Computed values

cubic Ba3Bi4O12 (barium bismuth oxide) in #229, (211) surface / r2SCAN / surface energy: 0.84 J/m2
DyZnGa in P63/mmc, (11-24) surface / r2SCAN / surface energy: 1.34 J/m2
spinel magnesium scandium selenide / HSE06 / calculated least direct gap: 2.01 eV / calculated band gap with spin-orbit coupling: 1.86 eV [observed: band gap = 2.3 eV (powder, optical absorption), optical gap = 2.3 eV (a weak edge, below a stronger one near 2.8 eV, at 295 K, from a Tauc plot of absorption, on a powder)]
monoclinic intermetallic Nb3Mo7 in #12, (110) surface / r2SCAN+rVV10 / surface energy: 3.45 J/m2